Within PBE+D3, Si8C7Ge (Pm) (+1.5% uniaxial strain along [010]) is found to have a theoretical band gap Eg of 0.0 eV.
Within DFT-LDA, YCuTe2 (P3m1) (+2.4% biaxial strain in the (10-10) plane) is found to have a V/N of 27 Å^3/atom.
Within GGA-PBE, YSi2NbO8 (I-4m2) is found to have a static dielectric constant κ of 15.
Within HSE, CdCl2 (R-3m) is found to have a theoretical band gap Eg of 4.6 eV. Experimentally, it has a band gap of 6.4 eV (single crystal, near-normal-incidence reflectance).
ZrSSe (P-3m1) (on the lattice of SnSSe) was studied in PBE+D3(BJ) (remark: doubtful: differences from other cells or methods may come from unequal k-meshes, smearings or other settings), where its G_Hill equals 23.77 GPa, its VRH Young's modulus equals 56.76 GPa, its c11 equals 110.4 GPa, its c12 equals 18.55 GPa, its c13 equals 6.32 GPa and its c33 equals 36.81 GPa.
Within GGA-PBEsol, AlGeN2 (P63/mmc) (on the lattice of GaGeN2) is found to have a density of states within about 0.2 eV of the Fermi energy of 0.388 states/eV per atom.
Within DFT-LDA, CrWFe2Ga4Ge4 (I-42m) is found to have a calculated density of 8.648 g/cm3, an average distance from each atom to its closest neighbor of 2.479 angstrom, a cell parameter a of 5.559 angstrom, a c-axis lattice parameter of 11.40 angstrom and a mean distance d_avg of the 12 nearest atoms from the Cr site of 2.603 angstrom.
B2 ScRu was studied in GGA-PBEsol, where its V/N equals 16 Å^3/atom. Experiment gives it a volume of 16.43 Å³/atom (diffraction).
Within PET-OMAD-S (machine-learned potential), a sheet of NiSe (+1% biaxial strain in its plane) is found to have a strain energy of 0.482 meV atom⁻¹ and a mean in-plane 2D stress (positive = tensile) of 0.231 N/m.
2H-SiC (P63mc) (-0.75% biaxial strain in the (0001) plane) was studied in PET-OMat-S (machine-learned potential), where its V/N equals 10 Å^3/atom. Experiment gives unstrained SiC (P63mc) a volume of 10.34 Å³/atom (diffraction).
Within rVV10, ZrSeTe (P63mc) (remark: doubtful) is found to have a density of states within about 0.2 eV of the Fermi energy of 0.166 states/eV per atom.
Fe2PtNi9 (P4/mmm) (-1% uniaxial strain along [100]) was studied in GGA-PBE, where its V/N equals 11 Å^3/atom.